MgHgZnS₃(112̄0) surface [P3m1, No. 156], 6.0 Å film by HSE06@PBE → E_vac − E_CBM 3.63 eV
InGaO₃, (100)-oriented film, about 13 Å thick (on the ordered crystal's own axes) by HSE06@PBE → E_vac − E_CBM 4.54 eV
InGaAl₂PAs₃ [Amm2, No. 38] by DFT-PBE (remark: doubtful: it includes the strain energy of another functional's geometry) → mixing enthalpy with respect to Amm2 Ga₂Al₂PAs₃ and Amm2 In₂Al₂PAs₃ 22.49 meV per atom
MoReS₄ [Pm, No. 6], 2D form, 1 layer by DFT-PBE (remark: doubtful: the k-mesh, or the interpolation on it, may be too coarse) → D(E) averaged from about 0.2 eV below to about 0.2 eV above E_F 0.521 states/eV per atom
hexagonal diamond (carbon), (101̄0)-oriented surface, 4.3 Å film, hydrogen-capped by r2SCAN+D4 → E_vac − E_VBM 3.64 eV
face-centered cubic nickel by DFT-PBEsol → D(E) averaged from about 0.2 eV below to about 0.2 eV above E_F 1.648 states/eV per atom, Fermi-surface average of v_F 2.845 10⁵ m/s, spin polarisation in the vicinity of the Fermi level -79.27 %, maximum spin magnetic moment on a single atom 0.616 μB; vs experiment: ordered moment 0.6 μB (for Ni, reduced to saturation at 0 K)
In₃Ga₃Al₂N₈ [Pm, No. 6] by GFN1-xTB (tight binding) → mixing enthalpy with respect to Pmc21 Ga₃AlN₄ and Pmc21 In₃AlN₄ -49.61 meV per atom
RuNi [P4/mmm] by PW91 → D(E) averaged from about 0.2 eV below to about 0.2 eV above E_F 1.417 states/eV per atom
B20 nickel monosilicide(001) surface [P2₁3, No. 198], 4.5 Å film by SevenNet-0 (machine-learned potential) → surface energy 0.74 J/m²
Fe₃Co₂Al(110) surface [P4/mmm, No. 123], 5.9 Å film by DFT-r2SCAN → WF 4.76 eV
TaWAs4 [Cm] by DFT (LDA) → D(E) averaged from about 0.4 eV below to about 0.4 eV above E_F 0.412 states/eV per atom
Li₂TaNbO₆ [R3, No. 146] by DFT-PBE → elastic tensor component C44 60.61 GPa, Poisson's ratio ν_H in the Hill approximation 0.248, longitudinal wave speed c_L in a polycrystal 5.856 km/s, aggregate shear-wave velocity V_S 3.392 km/s, elastic-constant Debye temperature T_D 506.1 K